Simulation summary

Calculations on BiSbSeTe2 [C2/m] with rVV10 yield a lowest q = 0 optical phonon frequency ν_opt (minus sign if imaginary) of 36.81 1/cm.
With r²SCAN+rVV10, we obtain for V2CrMoPt8 [Fmmm] (remark: not the ground state; doubtful) a formation energy per atom of -0.47 eV/atom.
With r²SCAN+D3(BJ), we obtain for trigonal ordered In₀.₂₅Ga₀.₇₅Se₀.₈₇₅S₀.₁₂₅ [P3m1, No. 156] (under biaxial strain of -0.5% in the (0001) plane) a strain energy E_s of 0.459 meV per atom and an average in-plane stress (tensile positive) of -0.582 GPa.
Calculations on PtAuAg2 [R3m] with MACE-MPA-0 (machine-learned potential) yield a formation energy per atom of -0.01 eV/atom.
Calculations on tetragonal SnSi₅ [I4̄m2, No. 119] (uniaxial strain ∥ [110]: +1.2%) with PET-OMAD-S (machine-learned potential) yield an orientation-averaged phonon thermal conductivity at 300 K of 29.92 W m⁻¹ K⁻¹, a lattice thermal conductivity κ_⊥ (normal to c) at 300 K of 35.70 W m⁻¹ K⁻¹ and a mean phonon thermal conductivity κ_ph at 300 K, excluding phonon-isotope scattering of 31.90 W m⁻¹ K⁻¹.
With WC, we obtain for tetragonal TiIr₂Au [P4/mmm, No. 123] a density of states within about 0.2 eV of the Fermi energy of 0.691 states/eV per atom and an average band velocity magnitude at E_F of 3.528 10⁵ m/s.
With r2SCAN, we obtain for rhombohedral ordered AlP₀.₂₅As₀.₇₅ [R3m, No. 160] (under biaxial strain of +1% in the (0001) plane) a unit cell dimension a of 4.017 Å, a unit cell dimension c of 38.78 Å, a density ρ of 3.342 g/cm³, an average nearest-neighbor distance of 2.433 Å, a min. As–1NN distance of 2.457 Å and a longest As–neighbour distance in the first coordination sphere of 2.460 Å.
Calculations on tetragonal CaCo₂Ge₂ [I4/mmm, No. 139] (keeping the BaCo₂Ge₂ lattice) with HSEsol yield a density of states within about 0.2 eV of the Fermi energy of 0.201 states/eV per atom.
Calculations on rhombohedral Ta₂Nb₃Ge [R3̄m, No. 166] with PBEsol yield an intrinsic resistivity at 300 K of 54.9 μΩ·cm.
Calculations on hexagonal SrPdAs [P6₃/mmc, No. 194] with PBEsol yield a lowest q = 0 optical phonon frequency ν_opt (minus sign if imaginary) of 62.64 1/cm.
With vdW-DF-cx, we obtain for tetragonal NbNi₂In [P4/mmm, No. 123] a density of states within about 0.2 eV of the Fermi energy of 0.790 states/eV per atom and an average band velocity magnitude at E_F of 2.895 10⁵ m/s.
With LDA, we obtain for monoclinic ordered Sc₀.₅Al₀.₂₅Ga₀.₂₅N [C2/m, No. 12] (under biaxial strain of +2.4% in the (001) plane) an average volume per atom of 10.1 Å3/atom.
With PBEsol, we obtain for hexagonal CaPdTe [P6̄m2, No. 187] an intrinsic resistivity at 300 K of 75.0 μΩ·cm.
Calculations on triclinic AgAlGeSe₃S [P1, No. 1] with r2SCAN yield a static ε_r of 9.1.
Calculations on orthorhombic BaS₃ [Aea2, No. 41] with HSE06 yield a calculated VBM–CBM gap of 2.19 eV. In experiments on BaS3 (P-421m), the optical gap is 2.6 eV (give or take 0.1, at room temperature, from a Tauc plot of transmittance, on a polycrystalline film).
Calculations on Li2TlSbO4 [I-42m] (on the lattice of Li2TlAsO4) with PBEsol yield a static ε_r of 14.2.